Simulation summary

When orthorhombic TlMnAuS2 (space group Cmme, No. 67) is calculated with DFT (r2SCAN), the heat of formation is -0.63 eV/atom. When rhombohedral Sc4Rh2PtAu (space group R-3m, No. 166) is calculated with DFT (r2SCAN), the plasma frequency ω_p is 6.00 eV, the Fermi velocity v_F (rms) is 6.74 ×10⁵ m/s, the product of resistivity and mean free path is 9.51 ×10⁻¹⁶ Ω m², the smallest principal plasma frequency is 5.99 eV, the max. plasma freq. is 6.01 eV and the ρ × λ (best axis) is 9.47 ×10⁻¹⁶ Ω m². When monoclinic AsTeS3 (space group P2_1/c, No. 14) is calculated with r²SCAN+rVV10, the elastic tensor component C46 is 0.6 GPa. We ran r²SCAN+U+rVV10 on rhombohedral Mn(OH)F (space group R3m, No. 160) and found that its effective mass of electrons in the (001) plane is 0.49 m₀ and its effective mass of electrons along the crystallographic c axis is 0.54 m₀. When tetragonal LaY12In3 (space group P4/mmm, No. 123) is calculated with DFT (r2SCAN), the first-neighbor distance r(Y–Y) is 3.44 Å, the d_NN(Y–In) is 3.45 Å and the d_NN(La–Y) is 3.51 Å. When DyMoO4Cl (space group C2/m) is calculated with DFT (r2SCAN), the m*_DOS (electrons) is 1.5 m₀, the effective density of states for electrons at room temperature is 4.6e+19 cm^-3, the energy of the next conduction band above the lowest one is 0.35 eV, the effective mass (holes) is 1.7 m₀, the hole density-of-states effective mass is 9.6 m₀ and the effective valence band density of states (300 K) is 7.5e+20 cm^-3. When Y2PdCu2 (space group C2/m) is calculated with DFT (r2SCAN), the maximum ρλ over the transport axes is 19.0 ×10⁻¹⁶ Ω m². When monoclinic MgV4Sb2(PO4)6 (space group C2, No. 5) is calculated with r²SCAN+U, the average Bader volume per Mg atom is 5.1 Å³, the average Bader volume per V atom is 9.4 Å³, the average Bader volume per Sb atom is 19.6 Å³, the average Bader volume per P atom is 2.9 Å³ and the average Bader volume per O atom is 15.6 Å³. When C12H14CdN4O7S (space group Cc) is calculated with r²SCAN+rVV10, the mean atomic volume is 10.3 Å³/atom. We ran r²SCAN+rVV10 on tetragonal BaSrS2 (space group P4/nmm, No. 129) and found that its m*_DOS (electrons) is 0.67 m₀, its effective density of states for electrons at room temperature is 1.4e+19 cm^-3, its energy of the next conduction band above the lowest one is 0.00 eV, its effective mass (holes) is 0.94 m₀, its hole density-of-states effective mass is 2.5 m₀ and its effective valence band density of states (300 K) is 1e+20 cm^-3. We ran DFT (r2SCAN) on rhombohedral Sc3Hf4NbN8 (space group R-3m, No. 166) and found that its Fermi-level density of states is 0.25 per eV per atom. When monoclinic TiTaSe4 (space group C2/m, No. 12) is calculated with r²SCAN+rVV10, the V_zz at the Ti nucleus is -3.14 ×10²¹ V/m², the η_Q(Ti) is 0.20, the Ti quadrupolar coupling constant C_Q (absolute value) is 18.8 MHz, the highest NQR transition frequency for Ti is 4.00 MHz, the V_zz at the Ta nucleus is -15.4 ×10²¹ V/m² and the η_Q(Ta) is 0.26. When RbMgPuSe3 (space group Cmcm) is calculated with r²SCAN+rVV10, the Mg quadrupolar coupling constant C_Q (absolute value) is 5.97 MHz and the highest NQR transition frequency for Mg is 1.77 MHz. We ran r²SCAN+rVV10 on orthorhombic La4CuTe3 (space group Cmmm, No. 65) and found that its net spin moment with SOC is 0.64 μB per formula unit. We ran r²SCAN+rVV10 on orthorhombic Ca3GaSb3 (space group Cmce, No. 64) and found that its m*_DOS (electrons) is 0.40 m₀, its effective density of states for electrons at room temperature is 6.4e+18 cm^-3, its energy of the next conduction band above the lowest one is 0.32 eV, its effective mass (holes) is 0.41 m₀, its hole density-of-states effective mass is 0.53 m₀ and its effective valence band density of states (300 K) is 9.6e+18 cm^-3. When orthorhombic BaPtBiSb (space group Cmcm, No. 63) is calculated with r²SCAN+rVV10, the mean atoms-in-molecules (AIM) charge on Ba is 1.30 e, the mean atoms-in-molecules (AIM) charge on Pt is -1.05 e, the mean atoms-in-molecules (AIM) charge on Bi is 0.26 e and the mean atoms-in-molecules (AIM) charge on Sb is -0.51 e. We ran r²SCAN+rVV10 on orthorhombic La5Au2N2 (space group Ima2, No. 46) (remark: metallic, and in good metals electrons carry most of the heat) and found that its B/G ratio is 3.45, its longitudinal elastic wave velocity (v_l) is 3.56 km/s, its transverse elastic wave velocity v_t is 1.63 km/s, its Debye sound velocity v_D is 1.83 km/s, its T_D is 183 K and its glass limit of κ_lat is 0.43 W/mK. We ran DFT (r2SCAN) on tetragonal Y2CoInC (space group P4/mmm, No. 123) and found that its shear elastic modulus is 55.7 GPa, its Young's modulus is 140 GPa, its Poisson's ratio is 0.26, its volumetric mass density is 6.21 g/cm^3, its bulk modulus is 93.6 GPa and its universal anisotropy index A^U is 1.0. When BaCuIn2 (space group Cmcm) is calculated with DFT (r2SCAN), the reflectance at 450 nm is 50 %, the reflectance at 550 nm is 49 %, the reflectance at 633 nm is 52 % and the reflectance at 650 nm is 53 %. We ran hybrid DFT (HSE06) on tetragonal Ag2InGaSe4 (space group I-4, No. 82) and found that its computed E_gap is 1.18 eV. Experiment gives AgGa0.5In0.5Se2 (alloy, I-42d) a band gap of 1.4 eV (optical transmission edge). We ran r²SCAN+SOC on triclinic C12H16FNO4 (space group P-1, No. 2) and found that its valence-band spin-splitting energy is 0.00 meV, its linear spin-splitting coefficient for holes is 0.00 eV Å, its spin splitting of the conduction band is 0.00 meV and its k-linear conduction-band spin-splitting coefficient is 0.00 eV Å. When trigonal ZnMn3Nb2O9 (space group P3c1, No. 158) is calculated with r²SCAN+U, the elastic tensor component C11 is 250 GPa, the elastic tensor component C12 is 133 GPa, the elastic tensor component C13 is 94.3 GPa, the elastic tensor component C33 is 231 GPa, the elastic tensor component C44 is 42.3 GPa and the elastic tensor component C14 is 10.1 GPa. We ran r²SCAN+rVV10 on monoclinic Al2SiTe6 (space group C2/c, No. 15) and found that its m*_DOS (electrons) is 2.7 m₀, its effective density of states for electrons at room temperature is 1.1e+20 cm^-3, its energy of the next conduction band above the lowest one is 0.05 eV, its effective mass (holes) is 1.4 m₀, its hole density-of-states effective mass is 2.3 m₀ and its effective valence band density of states (300 K) is 8.5e+19 cm^-3. We ran DFT (r2SCAN) on tetragonal Y5In2Ge (space group I4/mcm, No. 140) and found that its magnetic moment per atom is 0.12 μB per atom.